Comparing methods with experiment: lattice constant a

HoCo3B2 (P6/mmm). Calculations give 4.929 Å with PBEsol. Measurements give 5.026 Å (298 K), 5.018 Å (298 K) and 5.014 Å (298 K).

Nd2CuO4-type La2PdO4. Calculations give 4.041 Å with PBEsol, 3.999 Å with PBE and 4.065 Å with r²SCAN. Measurements give 4.055 Å (powder).

L10 VPt. Calculations give 2.671 Å with PBEsol and 2.685 Å with r²SCAN. Measurements give 2.694 Å (diffraction).

petzite (Ag3AuTe2). Calculations give 10.46 Å with r²SCAN. Experiment gives 10.38 Å (petzite (cubic), 298 K, natural specimen, X-ray diffraction).

Ba3N (P63/mcm). Calculations give 7.536 Å with PBEsol and 7.712 Å with PBE. Measurements give 7.642 Å (experimental cell) and 7.642 Å (293 K).

CeMnSi (P4/nmm). Calculations give 4.15 Å with r²SCAN and 4.095 Å with PBEsol. In the lab it is 4.125 Å and 4.135 Å (powder diffraction).

RuBr3 (P63/mcm). Calculations give 6.41 Å with PBE+D3(BJ), 6.434 Å with r2SCAN+rVV10 and 6.456 Å with r2SCAN+D3(BJ). Measurements give 6.487 Å (293 K, diffraction).

Sc2Ni2In (P4/mbm). Calculations give 7.21 Å with PBE, 7.132 Å with r²SCAN and 7.087 Å with PBEsol. In the lab it is 7.168 Å (X-ray powder diffraction).

LaRh2Ga2 (P4/nmm). Calculations give 4.334 Å with r²SCAN. In the lab it is 4.342 Å (powder XRD).

Li2SrNb2O7 (I4/mmm). Calculations give 3.979 Å with PBE, 3.961 Å with r²SCAN, 3.937 Å with HSE06 and 3.947 Å with PBEsol. Measurements give 3.958 Å (diffraction).

NdFe4P12 (Im-3). Calculations give 7.701 Å with PBEsol. In the lab it is 7.808 Å (filled skutterudite) and 7.809 Å (diffraction).

Ba2Zr6BCl17 (I4/m). Calculations give 11.49 Å with PBEsol. Experiment gives 11.473 Å (diffraction).